Crystal & Space group & System & Theory & Result & measured \\
\hline
AgGeSb & P63mc & - & GGA-PBEsol & lowest zone-centre optic mode frequency (negative when imaginary) 43.09 cm⁻¹ & - \\
RuNO2F6 & Cmmm & at 6 GPa & CHGNet 0.3.0+D3(BJ) (machine-learned potential) & lowest zone-centre optic mode frequency (negative when imaginary) -51.56 cm⁻¹ & - \\
hexagonal MnB2 (manganese diboride) & P6_3/mmc, no. 194 & using the WB2 cell parameters & GGA-PBEsol & lowest zone-centre optic mode frequency (negative when imaginary) 84.45 cm⁻¹ & - \\
cubic CuSnBi & F-43m, no. 216 & - & GGA-PBEsol & lowest zone-centre optic mode frequency (negative when imaginary) 87.36 cm⁻¹ & - \\
rhombohedral La2MnNiO6 & R-3 & - & GGA-PBEsol & lowest zone-centre optic mode frequency (negative when imaginary) 49.69 cm⁻¹ & - \\
trigonal Ti2N (dititanium nitride) & P-3m1, no. 164 & - & AM05 & lowest zone-centre optic mode frequency (negative when imaginary) 210.5 cm⁻¹ & - \\
dry ice (carbon dioxide) & - & P = 2 GPa & r2SCAN+D3(BJ) & lowest zone-centre optic mode frequency (negative when imaginary) 96.76 cm⁻¹ & - \\
cubic Cd6HfO8 & Fm-3m, no. 225 & using the Ca6HfO8 cell parameters & HISS & lowest zone-centre optic mode frequency (negative when imaginary) 43.34 cm⁻¹ & - \\
RbAu3S2 & P-3m1 & - & r²SCAN & lowest zone-centre optic mode frequency (negative when imaginary) 43.29 cm⁻¹ & - \\
TiIrSi2 & Pmn21 & - & GGA-PBEsol & lowest zone-centre optic mode frequency (negative when imaginary) -48.79 cm⁻¹ & - \\
2H-TaS2 & P63/mmc & +1.5% biaxial strain in the (0001) plane & r2SCAN+D3(BJ) & lowest zone-centre optic mode frequency (negative when imaginary) 25.84 cm⁻¹ & - \\
tetragonal ordered InAs0.5P0.25Sb0.25 & I-4, no. 82 & (001)-plane biaxial strain: +2% & PET-MAD-S 1.6 (machine-learned potential) & lowest zone-centre optic mode frequency (negative when imaginary) 54.26 cm⁻¹ & - \\
chalcopyrite CdGeAs2 & I-42d & - & GGA-PBEsol & lowest zone-centre optic mode frequency (negative when imaginary) 41.35 cm⁻¹ & - \\
Cd4HgSeTe4 & I-4 & +1.2% uniaxial strain along [110] & Stillinger-Weber (force field) & lowest zone-centre optic mode frequency (negative when imaginary) 65.95 cm⁻¹ & - \\
trigonal HfNbSi2C4 & P3m1, no. 156 & - & HSE & lowest zone-centre optic mode frequency (negative when imaginary) 59.93 cm⁻¹ & - \\
tetragonal K2HgSnSe4 & I-42m, no. 121 & P = 4 GPa & GGA-PBEsol & lowest zone-centre optic mode frequency (negative when imaginary) 36.04 cm⁻¹; relative permittivity ε_r (electronic contribution, averaged over directions) 7.995; isotropically averaged refractive index n(λ → ∞) 2.828; birefringence (n_e − n_o) 0.592 & - \\
monoclinic Mg2SrWO6 & C2/m, no. 12 & using the Cd2SrWO6 cell parameters & GGA-PBEsol & lowest zone-centre optic mode frequency (negative when imaginary) -84.82 cm⁻¹; relative permittivity ε_r (electronic contribution, averaged over directions) 4.316; isotropically averaged refractive index n(λ → ∞) 2.078 & - \\
tetragonal MgSc2Hf & P4/mmm, no. 123 & - & GGA-PBEsol & lowest zone-centre optic mode frequency (negative when imaginary) 131.7 cm⁻¹; e-ph resistivity at 300 K (I ∥ ab) 44.05 μΩ-cm; c-axis electron-phonon resistivity at 300 K 125.9 μΩ-cm; λ_ep 0.542; electronic mean free path at T = 300 K 4.433 nm & - \\
γ-InSe & R3m & +1.5% shear strain between [1-100] and [0001] & r2SCAN+D3(BJ) & lowest zone-centre optic mode frequency (negative when imaginary) 40.04 cm⁻¹ & - \\
Al3BP3Sb & P3m1 & at 2 GPa & r²SCAN & lowest zone-centre optic mode frequency (negative when imaginary) 48.13 cm⁻¹ & - \\
Ba3P2S8 & R-3m & - & r2SCAN+D3(BJ)-ATM & lowest zone-centre optic mode frequency (negative when imaginary) -31.32 cm⁻¹; relative permittivity ε_r (electronic contribution, averaged over directions) 5.079; isotropically averaged refractive index n(λ → ∞) 2.254; birefringence (n_e − n_o) -0.072 & - \\
InAl3P3Sb & P3m1 & - & DFT-LDA & lowest zone-centre optic mode frequency (negative when imaginary) 44.17 cm⁻¹ & - \\
rhombohedral ordered Si0.5Ge0.125Sn0.375 & R3m, no. 160 & (0001)-plane biaxial strain: -1% & GGA-PBEsol & lowest zone-centre optic mode frequency (negative when imaginary) 31.59 cm⁻¹ & - \\
orthorhombic InAl2P2As & Imm2, no. 44 & - & r²SCAN & lowest zone-centre optic mode frequency (negative when imaginary) 86.64 cm⁻¹; average lattice thermal conductivity at 300 K 28.97 W/mK; average lattice thermal conductivity of the isotopically pure crystal at 300 K 29.02 W/mK & - \\
monoclinic TiSn2Se6 & C2/m, no. 12 & - & r2SCAN+rVV10 & lowest zone-centre optic mode frequency (negative when imaginary) -109.4 cm⁻¹ & - \\
monoclinic ordered Hg0.5Zn0.5Se0.75Te0.25 & Cm, no. 8 & (001)-plane biaxial strain: +1.2% & PET-MAD-S 1.6 (machine-learned potential) & lowest zone-centre optic mode frequency (negative when imaginary) 20.82 cm⁻¹ & - \\
tetragonal NbGe2 (niobium digermanide) & I4/mmm, no. 139 & - & HISS+SOC & lowest zone-centre optic mode frequency (negative when imaginary) 157.9 cm⁻¹ & - \\
delafossite ScCuO2 & R-3m, no. 166 & [0001] axis strained uniaxially by -2.4% & r²SCAN & lowest zone-centre optic mode frequency (negative when imaginary) 134.4 cm⁻¹; average lattice thermal conductivity at 300 K 21.53 W/mK; κ_lat ⊥ c at 300 K 20.13 W/mK; average lattice thermal conductivity of the isotopically pure crystal at 300 K 21.95 W/mK & - \\
monoclinic Ga2Al3O8 & C2/m, no. 12 & (010)-plane biaxial strain: -2% & r²SCAN & lowest zone-centre optic mode frequency (negative when imaginary) 160.9 cm⁻¹ & - \\
c-boron nitride & - & [001] axis strained uniaxially by +2% & r²SCAN & lowest zone-centre optic mode frequency (negative when imaginary) 1015 cm⁻¹; relative permittivity ε_r (electronic contribution, averaged over directions) 4.471; isotropically averaged refractive index n(λ → ∞) 2.114; birefringence (n_e − n_o) 0.025 & unstrained BN (F-43m): electronic permittivity 4.5; unstrained BN (hexagonal layered (hBN), P63/mmc): size of the birefringence 0.9 (single crystal, at 250 nm, optically negative, imaging spectroscopic ellipsometry); unstrained BN (zincblende, F-43m): refractive index 2.117 (nominally at 540-590 nm) \\
trigonal BaHfV2O8 & P-3m1, no. 164 & (10-10)-plane biaxial strain: +2%, cell clamped out of plane & GGA-PBEsol & lowest zone-centre optic mode frequency (negative when imaginary) -35.79 cm⁻¹; relative permittivity ε_r (electronic contribution, averaged over directions) 3.844; isotropically averaged refractive index n(λ → ∞) 1.961 & - \\
trigonal ordered Zr0.5Ti0.5Se1.5Te0.5 & P3m1, no. 156 & - & rVV10 & lowest zone-centre optic mode frequency (negative when imaginary) 25.05 cm⁻¹ & - \\